DFT results

tetragonal Bi2O8SbV (space group I-4, #82); vdW-DF2; volume: 15 Å³/atom
monoclinic hafnium titanium oxide Hf3TiO8 (space group C2/m, #12), -1.6% biaxial strain in the (001) plane; vdW-DF; volume: 12 Å³/atom
rhombohedral titanium oxide Ti3O (space group R-3c, #167); GFN1-xTB (tight binding); volume: 14 Å³/atom; vs experiment: Ti3O (P-31c): volume 13.72 Å³/atom (diffraction)
trigonal intermetallic Nb4Ru3Mo2 (space group P-3m1, #164); MACE-MPA-0 (machine-learned potential); volume: 16 Å³/atom
monoclinic intermetallic Ag2Al (space group Cm, #8); BEEF-vdW; volume: 18 Å³/atom
trigonal barium ruthenium iron oxide BaRuFeO6 (space group P312, #149); DFT (LDA) (remark: doubtful); volume: 13 Å³/atom
cubic intermetallic ScZrW4 (space group F-43m, #216); DFT-r2SCAN; volume: 18 Å³/atom
orthorhombic gallium phosphide GaP (space group Cmc2_1, #36); DFT (LDA); volume: 20 Å³/atom; vs experiment: GaP (F-43m): volume 20.24 Å³/atom (diffraction)
cubic iridium bismuth sulfide IrBiS (space group P2_13, #198); vdW-DF3-opt2; volume: 20 Å³/atom
cubic intermetallic Na2Rh (space group Fm-3m, #225); DFT-HSE06 (remark: doubtful: the run may have ended in a false, metastable or unconverged electronic or spin state); volume: 29 Å³/atom
orthorhombic indium gallium aluminum phosphide In3Ga2AlP6 (space group C222, #21); r²SCAN+D3(BJ)-ATM; volume: 23 Å³/atom
MgPb5ZnTe7 (space group R3m); r²SCAN+rVV10; volume: 40 Å³/atom
cubic intermetallic Nb6MoSn (space group Pm-3, #200); MS1; volume: 18 Å³/atom
tetragonal intermetallic TaTiCo6 (space group P4/mmm, #123); MACE-MPA-0 (machine-learned potential); volume: 12 Å³/atom
delta′-Ti2N (space group I41/amd), +2% biaxial strain in the (001) plane; PET-OMat-S (machine-learned potential); volume: 13 Å³/atom; vs experiment: unstrained Ti2N (I41/amd): volume 12.58 Å³/atom (diffraction)
monoclinic intermetallic Mg2CdSc6In3 (space group C2/m, #12); PET-MAD-S 1.6 (machine-learned potential); volume: 22 Å³/atom
VAg2 (space group Cmcm); DFT-PBEsol (remark: not the ground state); volume: 16 Å³/atom
monoclinic Hf2O8SiSn (space group P2/m, #10); vdW-DF3-opt2; volume: 11 Å³/atom
rhombohedral CdS3Te2Zn4 (space group R3m, #160), at 4 GPa; WC; volume: 23 Å³/atom
tetragonal magnesium carbide MgC2 (space group P4_2/mnm, #136), +0.5% biaxial strain in the (001) plane; DFT-PBEsol; volume: 13 Å³/atom
orthorhombic indium aluminum arsenide InAl2As3 (space group Pmn2_1, #31); PET-OMAD-S (machine-learned potential); volume: 25 Å³/atom
Ba2NH (space group P-3m1); DFT-r2SCAN; volume: 23 Å³/atom; vs experiment: Ba2NH (R-3m): volume 23.97 Å³/atom (293 K, diffraction)
tetragonal intermetallic Ta3NbMo2 (space group P4/mmm, #123); DFT-r2SCAN; volume: 17 Å³/atom
Ti3Te2Se (space group R32); PET-OMat-S (machine-learned potential); volume: 20 Å³/atom
Sn3PbSi2 (space group Imm2), +3.6% biaxial strain in the (100) plane; DFT-r2SCAN; volume: 32 Å³/atom
tetragonal lithium copper carbide LiCuC2 (space group P4/mmm, #123); vdW-DF3-opt2; volume: 13 Å³/atom
YNi2 (space group Fd-3m); BLYP; volume: 16 Å³/atom; vs experiment: volume 15.36 Å³/atom (diffraction)
rhombohedral intermetallic Au5Sn (space group R32, #155), at 5 GPa; r²SCAN+rVV10; volume: 17 Å³/atom; vs experiment: Au5Sn (R32) at ambient pressure: volume 17.88 Å³/atom (diffraction)
rhombohedral S2SeZn3 (space group R3m, #160), +4.5% biaxial strain in the (0001) plane; DFT-PBEsol; volume: 21 Å³/atom
CsCl-type CuPd, at 8 GPa; MEAM (force field); volume: 12 Å³/atom; vs experiment: CuPd (Pm-3m) at ambient pressure: volume 13.34 Å³/atom (diffraction)
rhombohedral AlClS (space group R3m, #160); r²SCAN+D3(BJ); volume: 23 Å³/atom
rhombohedral platinum nickel silicide PtNi2Si4 (space group R-3m, #166); BLYP; volume: 15 Å³/atom